DFT results

Compound  Space group  System  Functional  Remark  Result  observed
TiTa  Pm-3m, no. 221  -  DFT (r2SCAN)  -  density of states at the Fermi level 2.071 states/eV per atom; mean Fermi velocity 3.672 10⁵ m/s; energy relative to the P3m1 structure -23.35 meV/atom  -
ordered InP0.5As0.25Sb0.25  Pm, no. 6  uniaxial strain ε = +1.5% along [001]  DFT (r2SCAN)  -  lattice constant a 7.506 Å; lattice constant b 4.301 Å; lattice constant c 7.626 Å; density 5.156 g/cm³; mean distance to the nearest neighbour 2.613 Å; shortest distance from As to its first shell of neighbours 2.618 Å  -
MgGeO3  C2/m  -  r2SCAN+D3(BJ)  -  hole mass (harmonic mean over directions) 2.992 m_e  -
Sr2In2SnPb  P3m1  -  DFT-PBE  -  density of states within about 0.2 eV of the Fermi level 0.304 states/eV per atom  -
2H-copper aluminum oxide  -  -2% biaxial strain parallel to (0001)  DFT-PBEsol  -  lattice constant a 2.792 Å; lattice constant c 11.36 Å; density 5.303 g/cm³; mean distance to the nearest neighbour 1.865 Å; shortest distance from Cu to its first shell of neighbours 1.858 Å; longest distance from Cu to its first shell of neighbours 1.858 Å  unstrained CuAlO2 (P63/mmc): a = 2.863, c = 11.314 Å; unstrained CuAlO2 (delafossite, R-3m): density = 5.06 g/cm³
tetragonal zircon bismuth vanadate  I41/amd, no. 141  +2.4% [110] uniaxial strain, lateral dimensions fixed  DFT-PBE  -  hole mass (harmonic mean over directions) 1.002 m_e; energy relative to the unstrained cell 2.571 meV/atom; uniaxial stress, positive in tension 2.656 GPa  -
ordered Hf0.5Zr0.5Cl4  P-1, no. 2  -2.4% biaxial strain parallel to (100)  HSE06@PBE  -  calculated band gap 5.12 eV  -
MoReS4  P-6m2, no. 187  under 1 GPa pressure  PBE+D3(BJ)  -  density of states within about 0.2 eV of the Fermi level 0.535 states/eV per atom  -
YGaAlN3  P1, no. 1  -  DFT-PBEsol  -  hole mass (harmonic mean over directions) 1.254 m_e; energy relative to the Cc order 0.612 meV/atom  -
monoclinic zirconia  P21/c, no. 14  -4.5% biaxial strain parallel to (001)  DFT-PBEsol  -  lattice constant a 4.897 Å; lattice constant b 4.978 Å; lattice constant c 5.510 Å; density 6.155 g/cm³; mean distance to the nearest neighbour 2.021 Å; shortest distance from O to its first shell of neighbours 1.987 Å  ZrO2 (P21/c): a = 5.147, b = 5.204, c = 5.313 Å (X-ray powder diffraction, on the paper's own axes); unstrained ZrO2 (α, P21/c): density = 5.68 g/cm³
WVSe4  P21/c  spins ferromagnetic  r2SCAN+rVV10  -  net moment 0.27 μB/atom  -
Ag2CuAl  P3m1, no. 156  +1.6% [11-20] uniaxial strain, lateral dimensions fixed  DFT-PBEsol  -  mean distance to the nearest neighbour 2.626 Å; shortest distance from Cu to its first shell of neighbours 2.525 Å; longest distance from Cu to its first shell of neighbours 2.875 Å  -
scandium oxide  R-3c, no. 167  -  DFT-PBEsol  -  calculated smallest direct gap 4.189 eV  Sc2O3 (cubic, Ia-3): band gap = 6.0 eV
Mo2SeS3  -  sheet, +1.2% uniaxial strain along a shortest lattice vector  GLLB-SC  -  mean electron mass 0.46 m_e  -
ordered Ta0.25Nb0.75N  Pmm2, no. 25  -3% biaxial strain parallel to (001)  DFT (r2SCAN)  -  density of states within about 0.2 eV of the Fermi level 0.167 states/eV per atom  -
CuBiBr2I2  P2/m  at 1.5 GPa  DFT (LDA)  -  volume 27.8 Å³/atom  -
ordered Sn0.5Si0.5O2  I-4, no. 82  -0.5% biaxial strain parallel to (110)  DFT-PBEsol  -  energy relative to the unstrained cell 0.230 meV/atom; mean in-plane stress, positive in tension -0.197 GPa  -
MgAgCu  Imma  -  PET-MAD-S 1.6 (machine-learned potential)  -  volume 16.5 Å³/atom  -
2H-silicon carbide  -  -  DFT (LDA)  without LO-TO splitting  top optical phonon 851 cm-1  SiC (3-layer polytype, F-43m): highest zone-centre phonon = 795 cm⁻¹ (Raman)
NaCoZr2F11  C2/m  -  DFT-PBEsol  doubtful: it includes the strain energy of another functional's geometry  energy of formation -3.22 eV/atom  -
PdPtGeSi  Pm, no. 6  -2% biaxial strain parallel to (001)  PET-OMAD-S (machine-learned potential)  -  energy relative to the unstrained cell 8.251 meV/atom; mean in-plane stress, positive in tension -4.338 GPa  -
ε-Fe2N-type ditungsten carbide  -  +3% biaxial strain parallel to (0001)  PET-OMAD-S (machine-learned potential)  -  energy relative to the unstrained cell 23.80 meV/atom; mean in-plane stress, positive in tension 10.51 GPa  -
TiTaWAl9  Fmm2, no. 42  -  DFT-PBE  -  density of states within about 0.4 eV of the Fermi level 0.255 states/eV per atom  -
Ga6P2AsSb3  Pm  -  DFT-PBEsol  -  lowest optical phonon at the zone centre (negative if imaginary) 38.20 cm⁻¹  -